Calculated properties

formula  space group  method  bulk modulus [GPa]  measured
wurtzite InN  P63mc  r2SCAN, Reuss's bound at 300 K  136  bulk modulus 139 GPa (wurtzite, from measured elastic constants)
V6O13  C2/m  r2SCAN+D4  188  -
orthorhombic YTiO$_3$  -  hybrid DFT (HSE06)  190  bulk modulus 163 GPa (GdFeO3-type perovskite, isothermal, from high-pressure compression)
3C-carborundum  -  revTPSS  222  bulk modulus 225 GPa (cubic)
Ca$_2$CuO$_3$ (dicalcium cuprate)  Immm  MS2, Reuss's bound, as under hydrostatic pressure  117  -
zircon-type holmium orthophosphate  -  B3LYP  145  bulk modulus 152 GPa (zircon, single crystal, 300 K, high-pressure single-crystal XRD)
hcp gadolinium metal  P6$_3$/mmc  PBE+D3  37  bulk modulus 37.9 GPa (CRC handbook value)
siderite (FeCO3)  R-3c  B3LYP, Reuss's bound, as under hydrostatic pressure  107  bulk modulus 117 GPa (siderite, 300 K)
alpha-scandium  -  BEEF-vdW  53  bulk modulus 56.6 GPa (CRC Handbook value)
alpha-quartz-type GaAsO4  P3121  AM05, Reuss's bound, as under hydrostatic pressure  32  -
BaMgF4  Cmc21  PBE+D3  59  bulk modulus 60.65 GPa (orthorhombic, 293 K, adiabatic, Hill average of single-crystal constants, ultrasonic pulse)
corundum-type chromic oxide  -  AM05  211  bulk modulus 233.9 GPa (α-Al2O3 type (trigonal), single crystal, 293 K, adiabatic, Hill average, ultrasonic pulse)